SiO2 (P6322), -1.6% uniaxial strain along [0001]; WC; computed bandgap energy 5.73 eV; vs measured: unstrained SiO2 (phase not stated): band gap = 9.0 eV (indirect)
intermetallic MgZrHg (P4/nmm, tetragonal); DFT-PBEsol; average volume per atom 21.0 A^3/atom
intermetallic TaVCo6 (Pmm2, orthorhombic); DFT-PBEsol; B_0 218 GPa
Au1 Fr1 K1 Li1 Te2 (P3m1, trigonal); DFT-r2SCAN; computed bandgap energy 0.00 eV
intermetallic MnGa2Al6 (P-62c, hexagonal); SCAN (remark: doubtful: it includes the strain energy of another functional's geometry); formation energy per atom -0.01 eV atom⁻¹
bcc copper; DFT-HSE06; computed bandgap energy 0.00 eV; vs measured: Cu (Fm-3m): band gap = 0 eV (a metal, no gap)
strontium molybdenum selenide Sr3MoSe6 (C2/m, monoclinic); DFT-r2SCAN; average volume per atom 29.6 A^3/atom
Au2 Cu2 Hf1 In2 Ti1 (I-4, tetragonal); MACE-MPA-0 (machine-learned potential); polycrystalline shear modulus in the Voigt-Reuss-Hill approximation 22.20 GPa; E_VRH 61.68 GPa; C11 115.3 GPa; C12 67.68 GPa; C13 90.60 GPa; C33 116.0 GPa
chalcopyrite silver gallium disulfide, uniaxial strain ∥ [100]: +3%, transverse dimensions constant; WC; E_strained − E_unstrained 5.290 meV/atom; uniaxial tensile stress (negative in compression) 2.610 GPa
intermetallic W3VMn8 (P3m1, trigonal), (0001)-plane biaxial strain: +2.4%; DFT (LDA); computed bandgap energy 0.00 eV
AuCu2Sn3 (P63/mmc); DFT-PBEsol; formation energy per atom -0.13 eV atom⁻¹
RuFe3Zn4 (P4/mmm); vdW-DF2; net magnetization 0.96 Bohr magnetons per atom
Mg3Hg4Se2Te5 (R3m), +0.8% uniaxial strain along [0001]; BEEF-vdW; E_strained − E_unstrained 0.310 meV/atom; uniaxial tensile stress (negative in compression) 0.360 GPa
barium gold phosphide BaAuP (P-6m2, hexagonal), uniaxial strain ∥ [0001]: +1.5%, transverse dimensions constant; DFT (LDA); computed bandgap energy 0.00 eV
Ga1 Mo4 Se4 Te4 (F-43m, cubic), biaxially strained by +1.5% in the (001) plane, cell otherwise fixed; DFT-HSE06; net magnetization 0.08 Bohr magnetons per atom
lanthanum zinc antimonide La2ZnSb4 (P-4m2, tetragonal); DFT-PBEsol; DOS within ~0.2 eV of E_F 0.366 states/eV per atom